We ran r2SCAN meta-GGA on the La-Th-Co compound LaThCo₄ (space group R3m) and found that its enthalpy of formation is 0.02 eV atom⁻¹.

We ran r²SCAN+rVV10, harmonic on lithium terbium telluride (Li₃Tb₅Te₈) (space group R3̄m) and found that its lowest cell-doubling phonon frequency (r2SCAN, negative if imaginary) is 36 1/cm, its largest vibrational wavenumber at the Brillouin-zone centre (r2SCAN, LO shift omitted) is 208 1/cm, its lowest Γ-point optical phonon frequency (r2SCAN, negative if imaginary) is 48 1/cm, its first moment of the normalized r2SCAN phonon density of states is 113 1/cm, its vibrational zero-point energy at the r²SCAN level is 21.1 meV/atom and its ratio of the frequencies just above and just below the lowest phonon gap in r2SCAN (1 for a gapless spectrum) is 1.

We ran a photodiode's simulation (drift-diffusion from r²SCAN and HSE06, with an input set by hand) on Mg₂Te₃O₈ (space group C2/c) (wavelength: 248, thickness: 2000, diameter: 80, bias: 5, gap: HSE06, bands: semilocal, shift: 0.3) (remark: with an input set by hand; for evenly absorbed light, since the calculation absorbs none) and found that its photodiode f_3dB is 0.64 GHz and its saturation photocurrent density is 264.6 A/cm².

We ran r2SCAN meta-GGA on LuSb₃O₆ (space group R3̄) and found that its crystal density is 6.59 g/cm^3, its ΔE vs. competing phases is 112 meV/atom and its cohesive energy Ec is 4.85 eV atom⁻¹.

When the (001) surface plane of strontium calcium tungsten oxide (Sr₂CaWO₆) (space group P2₁/c) is calculated with r2SCAN meta-GGA, the γ_surf is 1.11 J/m².

We ran r2SCAN meta-GGA on orthorhombic perovskite YInO₃ and found that its calculated direct band gap is 3.43 eV.

When bismuth nickel oxide (Bi₂NiO₆) (space group P4₂/mnm) is calculated with HSE06 hybrid DFT, the V/N is 12.4 A^3/atom.

We ran HSE06, with r²SCAN's spin-orbit correction on silver platinum oxide (AgPtO₂) (space group P2/m) and found that its calculated photodiode band gap is 1.67 eV.

When iron aluminum boride (Fe₃Al₂B₂) (space group Cmmm) is calculated with r2SCAN meta-GGA, the ratio of the two largest principal plasma energies (smaller/larger) is 0.66, the solar absorptivity of a planar surface is 49 %, the luminous transmittance in daylight (10 nm film) is 31 %, the −Re(ε)/Im(ε) at a wavelength of 532 nm is 0.00, the spectral reflectance at 532 nm is 43 % and the ΔR between polarizations at 532 nm is 12 points.

When sodium manganese chloride (Na₂MnCl₄) (space group Pbam) is calculated with r2SCAN meta-GGA, the V/N is 22.5 A^3/atom. Experimentally, it has a volume of 22.66 Å³/atom (diffraction).

We ran r2SCAN meta-GGA on Mg2InN (space group P-3m1) and found that its V/N is 16.2 A^3/atom.

When strontium titanium oxide (Sr₂Ti₃O₈) (space group Pmmn) is calculated with r2SCAN meta-GGA, the high-frequency dielectric constant ε∞ (r2SCAN) is 5.04.

We ran Boltzmann equation in r²SCAN+rVV10 on copper beryllium gallium selenide (CuBeGaSe₃) (space group I4̄2d) (temperature: 300) and found that its isotropic average of the lattice thermal conductivity tensor at 300 K (Boltzmann transport, r2SCAN meta-GGA) is 10.10 W/mK, its lowest directional κL at 300 K (r2SCAN, phonon BTE) is 8.61 W/mK, its ratio of κL in the most conductive direction to that in the least conductive at 300 K (Boltzmann transport, r²SCAN) is 1.26, its average phonon broadening relative to mode frequency at 300 K from the BTE with the r2SCAN functional is 1.13 % and its r2SCAN BTE coherent share of κ_lat at 300 K is 1.91 %.

When spinel MgSc2Se4 (space group Fd-3m) is calculated with a model fitted to full electron-phonon transport (PBEsol, on bands fitted to HSE06's, with spin-orbit coupling), the p-type PF_max (averaged over directions, model fitted to full electron-phonon matrix elements) is 5.6 μW/(cm K²).

When Ti₃O₃N₂ (space group Cmcm) is calculated with r²SCAN, of the electrons alone, at long wavelengths, the optical birefringence is 0.447 and the real part of the refractive index is 2.779.

When thallium vanadium oxide (Tl₂V₃O₈) (space group P4bm) is calculated with HSE06, on the structure from r²SCAN+U, the ε∞ is 3.88.